First-principles data

When SrSnRhO₄ [I4mm, #107] is calculated with DFT (PBEsol), the volume is 13 Å³ per atom.
We ran SevenNet-l3i5 (machine-learned potential) on YScFe4 [F-43m] and found that its volume is 15 Å³ per atom.
We ran DFT (PBE) on kesterite Cu₂MgSnS₄ and found that its volume is 21 Å³ per atom.
Experiment gives NbN (P-6m2) a volume of 10.44 Å³/atom (diffraction). When WC-type NbN [P-6m2] is calculated with revPBE, the volume is 11 Å³ per atom.
We ran GFN1-xTB (tight binding) on TiPtSe₄ [P3̄m1, #164] (remark: doubtful: it relaxed to a cell whose proportions differ from the given one's by over 8%) and found that its volume is 19 Å³ per atom.
We ran DFT (PBEsol) on Li₂NbOsN₆ [R3̄, #148] and found that its volume is 12 Å³ per atom.
When Co₃Ir [P4/mmm, #123] is calculated with PET-OMat-S (machine-learned potential), the volume is 12 Å³ per atom.
We ran r2SCAN meta-GGA on Co₃NiSi₈ [Cmmm, #65] (-1% uniaxial strain parallel to [010]) and found that its volume is 13 Å³ per atom.
We ran DFT (PBE) on RbNdFe4As4 [P4/mmm] and found that its volume is 19 Å³ per atom.
In experiments on MoS2 (R3m), the volume is 17.73 Å³/atom (diffraction). When 3R-MoS₂ is calculated with r2SCAN+rVV10, the volume is 18 Å³ per atom.
We ran r2SCAN meta-GGA on GeSi3C4 [Cm] and found that its volume is 11 Å³ per atom.
We ran DFT (PBE) on SrTiPt₂Ga₂ [Imm2, #44] (at 0.5 GPa) and found that its volume is 20 Å³ per atom.
As measured, HgF (I4/mmm) has a volume of 18.25 Å³/atom (diffraction). When HgF [I4/mmm, #139] is calculated with SevenNet-0+D3(BJ) (machine-learned potential), the volume is 19 Å³ per atom.
We ran DFT (PBE) on Ti2CN [Cmmm] and found that its volume is 10 Å³ per atom.
When LiAlNb₂O₆ [Pmm2, #25] is calculated with MACE-MPA-0 (machine-learned potential), the volume is 12 Å³ per atom.
When Ag₃In₄ [I4/mmm, #139] (+0.75% uniaxial strain parallel to [001]) is calculated with MACE-MPA-0 (machine-learned potential), the volume is 23 Å³ per atom.
We ran DFT (PBEsol) on YGa7N8 [Cmmm] and found that its volume is 10 Å³ per atom.
Experiment gives HfO2 (P21/c) a volume of 11.53 Å³/atom (diffraction). We ran DFT (PBEsol) on rutile HfO₂ [P4₂/mnm, #136] and found that its volume is 12 Å³ per atom.
When CuLi₂F₃ [Immm, #71] (at 4.5 GPa) is calculated with r2SCAN+D3(BJ), the volume is 9 Å³ per atom.
When SnSi₅Ge₆ [Cm, #8] (+1.2% uniaxial strain parallel to [100]) is calculated with GFN1-xTB (tight binding), the volume is 24 Å³ per atom.
Experiment gives unstrained CdS (F-43m) a volume of 24.81 Å³/atom (diffraction). We ran DFT (PBEsol) on CdS [P6₃mc, #186] (-1.5% uniaxial strain parallel to [0001]) and found that its volume is 24 Å³ per atom.
We ran WC on Ni2GeSi [Pmc21] (+1.5% biaxial strain in the (001) plane) and found that its volume is 13 Å³ per atom.
In experiments on CuBr (P63mc), the volume is 23.77 Å³/atom (diffraction). When wurtzite CuBr is calculated with GFN1-xTB (tight binding), the volume is 25 Å³ per atom.
We ran optB86b-vdW on NaTiNBr [R3m] and found that its volume is 16 Å³ per atom.